When a (100) slab of As2 Ba1 Sc2 (space group #139) (d_slab = 6.6 Å) is calculated with r2SCAN meta-GGA, the density of electronic states g(E) within roughly 0.2 eV on either side of the Fermi level is 1.283 states/eV per atom.
We ran r2SCAN meta-GGA on a (100) slab of SrSeO₃ (strontium selenite) (space group #62) (d_slab = 18.7 Å) and found that its EA is 1.6 eV.
When Zr substituting for Ti (10-fold site) in Bi1 Ti3 (space group #15) (1/24 substitution) is calculated with r2SCAN meta-GGA, the lattice parameter a is 12.02 Å, the b lattice parameter is 10.76 Å, the lattice parameter c is 5.335 Å, the average of the 10 shortest interatomic distances from the doping site is 2.797 Å and the relative variation of the volume per atom is 0.700 %.
When a neutral As-on-Al antisite (site 2 of 2) in Al3 As5 Ga2 (space group #5) (40-atom cell, μ_i = μ_i(pure element)) is calculated with GGA-PBEsol, the ΔE_f is 2.3 eV.
When a (101̄1) slab of Ga4 Mn3 (space group #166) (d_slab = 10.6 Å) is calculated with r2SCAN meta-GGA, the work function is 4.2 eV.
We ran SG4 on a (010) slab of Co5 Mo1 Ti6 (space group #65) (d_slab = 6.3 Å) (remark: doubtful) and found that its density of electronic states g(E) within roughly 0.2 eV on either side of the Fermi level is 0.780 states/eV per atom.
When a neutral Mo vacancy (site 1 of 3) in Mo3 Se5 Te3 Ti1 (space group #1) (supercell of 24 atoms) is calculated with r2SCAN meta-GGA, the density of electronic states g(E) within roughly 0.4 eV on either side of the Fermi level is 0.634 states/eV per atom.
When the (10-10) surface of NiAl5 (space group P-3m1) (4.9 Å film) is calculated with MACE-MPA-0 (machine-learned potential), the surface energy σ is 1.0 J/m^2.
We ran HSE12 on a (110) slab of chalcopyrite BeGeN₂ (d_slab = 8.9 Å) and found that its calculated bandgap energy is 3.8 eV. Experiment gives bulk BeGeN2 (Pmc21) a band gap of 4.9 eV (powder, diffuse reflectance).
We ran r2SCAN-L on Ag substituting for Sn in Ni3Sn (space group P63/mmc) (1 in 6) and found that its density of electronic states g(E) within roughly 0.4 eV on either side of the Fermi level is 1.150 states/eV per atom.
We ran DD-PBE0 on Cd2 Te3 Zn1 (space group #9) and found that its calculated width of the largest electronic gap close to E_F is 1.607 eV and its calculated energy gap between occupied and unoccupied states is 1.607 eV.
When the (010) surface of Al2Si2O7 (space group P21/c) (9.3 Å film) is calculated with HSE06 hybrid DFT, the calculated minimum direct band gap is 5.935 eV.
When At1 Br3 (space group #36) is calculated with rVV10, the B_0 is 18 GPa.
When As substituting for Te (next to 3 Ta) in Se6 Ta1 Te2 W3 (space group #156) (1/6 substitution) is calculated with r2SCAN+D3(BJ), the lattice parameter a is 3.375 Å, the lattice parameter c is 26.61 Å, the average of the 3 shortest interatomic distances from the doping site is 2.590 Å and the relative variation of the volume per atom is -0.872 %.
We ran GGA-PBEsol on a (101̄0) slab of Ge1 Na1 P1 (space group #186) (d_slab = 12.5 Å) and found that its surface energy σ is 0.9 J/m^2.
When a (010) slab of Ge3 Ni1 Pt5 (space group #38) (d_slab = 11.5 Å) is calculated with HSE06 hybrid DFT, the work function is 5.0 eV.
When Mg2Cd2S3Te (space group R3m) is calculated with HSE06 hybrid DFT, the heat of formation is -1.0 eV per atom.
We ran GGA-PBEsol on Cr5 V3 (space group #65) and found that its density of electronic states g(E) within roughly 0.4 eV on either side of the Fermi level is 0.748 states/eV per atom.
We ran HSE06 hybrid DFT on Y substituting for Hf in HfCrSi (space group Pnma) (1 in 8) and found that its substitutional energy is 1.1 eV.
We ran r2SCAN meta-GGA on the (101) surface of RhCu4Zn5 (space group P4/mmm) (5.8 Å film) and found that its surface energy σ is 1.7 J/m^2.
When a (101̄0) slab of In3 Pd2 Pt1 Y3 (space group #189) (d_slab = 13.1 Å) is calculated with GGA-PBEsol, the surface energy σ is 1.4 J/m^2.
When a (110) slab of Al1 In1 S2 (space group #12) (d_slab = 10.1 Å) is calculated with HLE17, the EA is 5.2 eV.
When a (100) slab of Ag8 As1 (space group #139) (d_slab = 8.7 Å) is calculated with HSE06 hybrid DFT (remark: doubtful), the work function is 4.3 eV.
When a (001) slab of Au6 Cu1 In2 (space group #136) (d_slab = 8.0 Å) is calculated with optB88-vdW (remark: doubtful: it includes the strain energy of another functional's geometry), the surface energy σ is 1.1 J/m^2.